Crystal & Symmetry & System & Method & Remark & Result & experiment \\
\hline
InGa3AsBi3 & Amm2 & on the lattice of InGa3AsSb3 & DFT (PBEsol) & - & arithmetic mean of the Voigt and Reuss shear moduli 18.09 GPa; Young's modulus (Voigt–Reuss–Hill average) 49.54 GPa; Hill-averaged Poisson ratio 0.369; aggregate compressional wave velocity VP 3.416 km/s; S-wave velocity of the polycrystalline material 1.556 km/s; Debye temperature from elastic constants 171.0 K & - \\
Sr₃Au₂Fe₂O₅Se₂ & No. 139 & - & DFT (PBEsol) & - & net magnetization 0.55 Bohr magnetons per atom & - \\
Pb₃Zn₃S₂Se₄ & No. 8 & - & HSE06 hybrid DFT & - & theoretical minimum direct band gap 1.822 eV & - \\
chalcopyrite-type CuPN₂ & - & - & HSE06 hybrid DFT & - & absorption edge at α = 10 μm⁻¹ 4.825 eV; optical reflectivity at a wavelength of 589 nm 14.71 %; n at 589 nm 2.245; Im(ñ) at 589 nm 0.000; n at 193 nm 2.575; Im(ñ) at 193 nm 0.762 & - \\
RbCaVI₂Cl₄ & No. 5 & ferromagnetic (001) sheets with alternating magnetization & WC & doubtful: it includes the strain energy of another functional's geometry & relative energy vs. FM start 0.50 meV per V atom & - \\
CsICl₆ & No. 148 & under biaxial strain of -4.5% in the (0001) plane & PET-MAD-S 1.6 (machine-learned potential) & - & volume per atom 30.0 Å^3/atom & - \\
HfTa4C3N & Cm & - & r2SCAN meta-GGA & doubtful: two programs disagree under PBEsol & Im(ñ) at 589 nm 3.706; Im(ñ) at 193 nm 1.825 & - \\
Au₂Cu₃NiGa₂ & No. 38 & - & r2SCAN meta-GGA & - & Debye temperature from elastic constants 227.3 K & - \\
Ru6CoAg & Pm-3 & - & MACE-MPA-0 (machine-learned potential) & - & heat of formation 0.59 eV per atom & - \\
RuGe2 & P4/mmm & on the lattice of RuSi2 & SCAN & doubtful & mean carrier speed at the Fermi energy 4.076 10⁵ m/s & - \\
Sc₂CuO₄ & No. 139 & - & DFT (PBEsol) & - & density of states within about 0.2 eV of the Fermi energy 0.088 states/eV per atom & - \\
MnNi₅In₄ & No. 123 & - & DFT-LDA & - & theoretical band gap 0.00 eV & - \\
ordered V₃Al₀.₅Ga₀.₅ & No. 115 & under biaxial strain of -1% in the (001) plane & PET-OMat-S (machine-learned potential) & - & volume per atom 13.7 Å^3/atom & - \\
TiNi5 & Cmmm & - & MN15-L & - & density of states within about 0.2 eV of the Fermi energy 0.954 states/eV per atom & - \\
TiTaNbN₃ & No. 156 & - & PET-OMat-S (machine-learned potential) & - & arithmetic mean of the Voigt and Reuss shear moduli 103.3 GPa; Young's modulus (Voigt–Reuss–Hill average) 276.2 GPa; elastic stiffness coefficient c11 413.1 GPa; elastic stiffness coefficient c12 170.0 GPa; elastic stiffness coefficient c13 248.8 GPa; elastic stiffness coefficient c33 376.5 GPa & - \\
ordered Mg₀.₂₅Zn₀.₇₅O & No. 26 & - & r2SCAN meta-GGA & - & electron effective mass 0.25 m0 & - \\
Na₃TeF & No. 221 & under biaxial strain of +0.5% in the (001) plane & PBEsol+D3(BJ) & doubtful & harmonic average of the effective mass of holes over crystal directions 0.748 m0 & - \\
ZnSnO₃ & No. 167 & - & HSE06 hybrid DFT & - & theoretical band gap 3.15 eV & ZnSnO3 (phase not stated): band gap 3.5 eV (1e+20 carriers per cm³) \\
Rb₂AgRuF₆ & No. 225 & with the lattice vectors of Rb₂KRuF₆ & HSE06 hybrid DFT & - & net magnetization 0.10 Bohr magnetons per atom & - \\
Ga2CrTeO8 & Cmmm & on the lattice of In2CrTeO8 & SOGGA11 & - & net magnetization 0.17 Bohr magnetons per atom & - \\
Co₃Zn₂Ge & No. 164 & - & DFT (PBEsol) & - & heat of formation -0.18 eV per atom & - \\
Hg₄ZnSe₄Te & No. 44 & - & SevenNet-l3i5 (machine-learned potential) & - & heat of formation -0.27 eV per atom & - \\
CaBi₂TiO₆ & No. 146 & external pressure of 16 GPa & HSE06 hybrid DFT & - & electron effective mass 0.94 m0 & - \\
Fe₄Co₄N & No. 139 & shear strain of +2.4% between the [110] and [001] directions & r2SCAN meta-GGA & - & net magnetization 1.98 Bohr magnetons per atom & - \\
Nb₂MnFeIr₂Al₂ & No. 115 & - & DFT-LDA & - & density of states within about 0.2 eV of the Fermi energy 0.305 states/eV per atom; spin polarisation near the Fermi level 65.00 %; largest local magnetic moment (spin contribution) 1.027 Bohr magnetons & - \\
double perovskite Sr₂AlTaO₆ & - & - & DD-RSH-CAM & - & absorption edge at α = 10 μm⁻¹ 7.052 eV; optical reflectivity at a wavelength of 589 nm 9.856 %; n at 589 nm 1.915; Im(ñ) at 589 nm 0.000; n at 193 nm 2.346; Im(ñ) at 193 nm 0.004 & - \\
Pb3Sn2BeTe6 & C2/m & - & r2SCAN meta-GGA & - & harmonic average of the effective mass of holes over crystal directions 0.223 m0 & - \\
BaSnO₃ & No. 148 & external pressure of 10 GPa & rSCAN & - & theoretical minimum direct band gap 4.139 eV & BaSnO3 (cubic perovskite, Pm-3m) at ambient pressure: smallest direct gap 3.1 eV (single crystal, optical transmission) \\
ScHfIrCo & No. 216 & - & r2SCAN+SOC & - & theoretical band gap 0.00 eV & - \\
SiPtGe & No. 62 & - & r2SCAN-L & - & theoretical band gap 0.00 eV & - \\
ReW₃S₄Se₄ & No. 44 & - & r2SCAN+SOC & doubtful: it includes the strain energy of another functional's geometry & heat of formation -0.62 eV per atom & - \\
PdNiSn & P4/nmm & - & MACE-MPA-0 (machine-learned potential) & - & volume per atom 16.3 Å^3/atom & - \\